DFT results

With DFT-PBEsol, we obtain for Ru5Ni (space group P-6m2) (+1.2% uniaxial strain along [1-100]) (remark: without LO-TO splitting) a highest optical phonon frequency at Γ of 275 cm⁻¹. Calculations on Ta<sub>2</sub>NbRu (space group P4/mmm) ((100) in-plane biaxial strain of -1.5%) with PET-OMAD-S (machine-learned potential) (remark: without LO-TO splitting) yield a highest optical phonon frequency at Γ of 250 cm⁻¹. Calculations on YClBr<sub>2</sub> (space group C2/m) with r2SCAN+D3(BJ) (remark: without LO-TO splitting) yield a highest optical phonon frequency at Γ of 262 cm⁻¹. Calculations on dilithium peroxide (space group P4<sub>2</sub>/mnm) (-1.6% axial strain in the [100] direction) with BLYP (remark: without LO-TO splitting) yield a highest optical phonon frequency at Γ of 811 cm⁻¹. In the lab, unstrained LiO (P63/mmc) shows a highest zone-centre phonon of 790 cm⁻¹ (powder, Raman). Calculations on Sc<sub>2</sub>GeSe (space group P6<sub>3</sub>/mmc) (lattice parameters set to Sc<sub>2</sub>GeTe values) with MACE-MPA-0 (machine-learned potential) (remark: without LO-TO splitting) yield a highest optical phonon frequency at Γ of 222 cm⁻¹. With DFT (r2SCAN), we obtain for La<sub>4</sub>PAsSb<sub>2</sub> (space group P2/m) (+0.5% axial strain in the [001] direction) (remark: without LO-TO splitting) a highest optical phonon frequency at Γ of 204 cm⁻¹. With DFT-PBEsol, we obtain for Heusler TiCu<sub>2</sub>Al (+2% biaxial (110) strain at constant perpendicular cell length) (remark: without LO-TO splitting) a highest optical phonon frequency at Γ of 285 cm⁻¹. With DFT-PBEsol, we obtain for Cu<sub>7</sub>Si (space group Fm-3m) (+1% axial strain in the [110] direction) (remark: without LO-TO splitting) a highest optical phonon frequency at Γ of 288 cm⁻¹. With DFT (r2SCAN), we obtain for magnesium metasilicate (space group C2/m) ((001) in-plane biaxial strain of +1.6%) (remark: without LO-TO splitting) a highest optical phonon frequency at Γ of 1038 cm⁻¹. Experiment gives unstrained MgSiO3 (R-3) a highest zone-centre phonon of 802 cm⁻¹ (powder, 293 K, Raman spectroscopy). Calculations on LaAuZnAs<sub>2</sub> (space group P3m1) with DFT-PBEsol (remark: without LO-TO splitting) yield a highest optical phonon frequency at Γ of 193 cm⁻¹. With DFT-PBEsol, we obtain for Sr2GaPO6 (space group Fm-3m) (remark: without LO-TO splitting) a highest optical phonon frequency at Γ of 809 cm⁻¹. Calculations on LiScSn2O6 (space group R3) with DFT (r2SCAN) (remark: without LO-TO splitting) yield a highest optical phonon frequency at Γ of 702 cm⁻¹. With SevenNet-0 (machine-learned potential), we obtain for CsPbO<sub>6</sub>I (space group P312) (lattice parameters set to CsGeO<sub>6</sub>I values) (remark: without LO-TO splitting) a highest optical phonon frequency at Γ of 667 cm⁻¹. Calculations on Rh<sub>2</sub>PdZn<sub>3</sub> (space group P4/mmm) (at 12 GPa) with PET-OMAD-S (machine-learned potential) (remark: without LO-TO splitting) yield a highest optical phonon frequency at Γ of 257 cm⁻¹. Calculations on SrPtSO<sub>6</sub> (space group P312) with MACE-MPA-0 (machine-learned potential) (remark: without LO-TO splitting) yield a highest optical phonon frequency at Γ of 668 cm⁻¹. Calculations on InGaSSe (space group P6<sub>3</sub>mc) (strained +2.25% in shear between [1-100] and [0001]) with MACE-MPA-0+D3(BJ) (machine-learned potential) (remark: without LO-TO splitting) yield a highest optical phonon frequency at Γ of 286 cm⁻¹.